Formula  Space group  Case  Theory  Remark  Result  measured
NbVO5  Pmn21  (100) surface, 5.6 Å film  DFT-PBE  -  mean nearest-neighbor separation 1.734 Å; geometric slab thickness excluding atomic radii 5.534 Å; shortest nearest-neighbor distance 1.587 Å  -
NaTl-type LiZn  Fd-3m  (111) surface, 14.2 Å film  PBE+D3(BJ)  doubtful: the k-mesh, or the interpolation on it, may be too coarse  density of states N(E) averaged over approximately E_F ± 0.2 eV 0.340 states/eV per atom  -
ordered Sn0.75Si0.25S2  #12  isolated sheet, 2 layers thick  MACE-MPA-0+D3(BJ) (machine-learned potential)  -  energy of cleavage 0.34 J m⁻²  -
ordered Ba3Si0.5Ge0.5O5  #121  -  rigid-ion Morse (force field)  -  cell volume per atom 17.3 Å³ per atom  -
β-Si3N4  P63/m  Ga substituting for Si, 8.33% Ga  DFT-HSE06  doubtful: the moment doesn't fit the electron count, so bands are partly filled on this k-mesh  calculated width of the largest electronic gap close to E_F 5.004 eV; calculated energy of the lowest unoccupied state relative to the highest occupied state 0.000 eV; total magnetization of the cell 0.500 μ_B; maximum site-projected spin moment 0.241 μ_B  undoped Si3N4 (amorphous): band gap = 5.0 eV (298 K)
ordered KBr0.5Cl0.5  #123  -  r2SCAN+D4  -  cell volume per atom 28.8 Å³ per atom  -
hcp Ag  #194  -  DFT-r2SCAN  -  lattice parameter a 2.888 Å; unit-cell parameter c 4.797 Å; calculated density 10.34 g cm⁻³; mean nearest-neighbor separation 2.888 Å; shortest nearest-neighbor distance 2.888 Å  a = 2.93, c = 4.79 Å (diffraction); Ag (Fm-3m): density = 10.5 g/cm³ (pure)
Ag3Cl5Na2  #12  (010)-oriented surface, 7.9 Å thick  DFT-r2SCAN  -  valence band maximum below the vacuum level 5.51 eV  -
Ag4BiLi8Sb3  #215  -  DFT-r2SCAN  -  cell volume per atom 18.5 Å³ per atom  -
ordered Mg0.5Zn0.5Cl2  #12  -  PBE0@PBE  -  calculated lowest direct bandgap 6.707 eV  -
wurtzite BrLi  -  copper-for-lithium substitution, 1/18 substitution  PET-OMAD-S (machine-learned potential)  -  substitutional energy 2.72 eV  -
Au  -  -  rSCAN  -  density of states N(E) averaged over approximately E_F ± 0.2 eV 0.270 states/eV per atom; Fermi velocity averaged over the Fermi surface 14.30 10⁵ m/s  -